At the r2SCAN+SOC level, monoclinic scandium molybdenum carbide Sc2MoC2 (C2/c, No. 15) shows a volume of 14.0 Å³/atom.

At the HSE06 level, monoclinic In2SiGeO7 (P21, No. 4) shows a volume of 12.4 Å³/atom.

At the SevenNet-l3i5 (machine-learned potential) level, tetragonal niobium tungsten ruthenium silicide NbWRu6Si4 (I4/mmm, No. 139) shows a volume of 13.9 Å³/atom.

At the SevenNet-0 (machine-learned potential) level, RbNa2Bi (Fm-3m) shows a volume of 33.3 Å³/atom.

Measurements on LaNbO4 (C2/c) find a volume of 13.95 Å³/atom (diffraction). According to HSE06, orthorhombic LaNbO4 (lanthanum orthoniobate) (Cmc21, No. 36) has a volume of 13.6 Å³/atom.

At the r2SCAN level, Hf2NbAu (P4/mmm) shows a volume of 19.5 Å³/atom.

According to r2SCAN+D3(BJ), tetragonal YRh2Sn intermetallic (I4/mmm, No. 139) has a volume of 17.7 Å³/atom.

According to TM, hexagonal RhCuAl2 intermetallic (P63mc, No. 186) has a volume of 14.1 Å³/atom.

At the PET-MAD-S 1.6 (machine-learned potential) level, tetragonal yttrium scandium vanadium oxide YScV2O8 (I-4, No. 82) ((001) biaxial strain, ε = +1.5%) shows a volume of 11.3 Å³/atom.

At the r2SCAN level, tetragonal Li4OBrI (I4mm, No. 107) shows a volume of 16.9 Å³/atom.

According to HSE06, tetragonal barium cadmium sulfide BaCd3S4 (P4/mmm, No. 123) (under 2 GPa) has a volume of 23.1 Å³/atom.

According to r2SCAN, Li2ScTlS2Se2 (P1) has a volume of 25.1 Å³/atom.

According to SOGGA11, orthorhombic Hg2ZnSeTe2 (Imm2, No. 44) (-1.2% uniaxial strain parallel to [100]) has a volume of 33.5 Å³/atom.

According to PBEsol, cubic ZrAuAl intermetallic (F-43m, No. 216) ((001) biaxial strain, ε = +2%) has a volume of 20.7 Å³/atom.

According to PBEsol, orthorhombic Ru2NiAl3 intermetallic (Cmmm, No. 65) has a volume of 12.7 Å³/atom.

According to optB88-vdW, La5Ag (P4/mmm) (+3% biaxial strain in the (110) plane) has a volume of 35.8 Å³/atom.

According to PBEsol, orthorhombic In4AsSb3 (Amm2, No. 38) has a volume of 33.0 Å³/atom.

According to rVV10, TiPtS2Se2 (P-3m1) has a volume of 21.2 Å³/atom.

At the LDA level, hexagonal barium calcium arsenide BaCaAs2 (P-6m2, No. 187) shows a volume of 29.6 Å³/atom.

According to LDA, SrRu2SiP (I4mm) has a volume of 17.0 Å³/atom.

At the r2SCAN level, orthorhombic Bi4Se3O4 (Amm2, No. 38) ((010) biaxial strain, ε = -3.6%) shows a volume of 19.0 Å³/atom.

According to HISS, Cd4Hg2S3Te2Se (Cm) has a volume of 28.7 Å³/atom.

At the TM level, cubic TiV4W intermetallic (F-43m, No. 216) ((001) biaxial strain, ε = -1%) shows a volume of 14.2 Å³/atom.

At the MACE-MPA-0 (machine-learned potential) level, tetragonal strontium hafnium sulfide Sr2HfS4 (I4/mmm, No. 139) shows a volume of 25.8 Å³/atom.

According to TM, tetragonal lanthanum carbide La2C (P4/mmm, No. 123) has a volume of 25.9 Å³/atom.

As measured, unstrained MgSiP2 (I-42d) has a volume of 20.65 Å³/atom (diffraction). At the MS-PBEl level, chalcopyrite MgSiP2 (I-42d) (+3% uniaxial strain along [100]) shows a volume of 21.3 Å³/atom.

In the lab, Nb3As (P42/n) shows a volume of 17.22 Å³/atom (diffraction). According to r2SCAN, cubic niobium arsenide Nb3As (Pm-3n, No. 223) has a volume of 16.8 Å³/atom.

Experimentally, unstrained Ir (Fm-3m) has a volume of 14.15 Å³/atom (diffraction). According to LDA, Ir (iridium) (+1.6% uniaxial strain parallel to [110]) has a volume of 13.9 Å³/atom.

According to BEEF-vdW, tetragonal Pd3Al intermetallic (I4/mcm, No. 140) has a volume of 15.3 Å³/atom.

According to HSE03, orthorhombic Y2Zn2NiPtGe4 (C222, No. 21) has a volume of 17.4 Å³/atom.

According to PBEsol, orthorhombic Ta2Ga5Co intermetallic (C222, No. 21) (remark: doubtful: it relaxed to a cell whose proportions differ from the given one's by over 8%) has a volume of 14.8 Å³/atom.

According to r2SCAN+D3(BJ), hexagonal mercury phosphide HgP2 (P63/mmc, No. 194) (under 4 GPa) has a volume of 19.8 Å³/atom.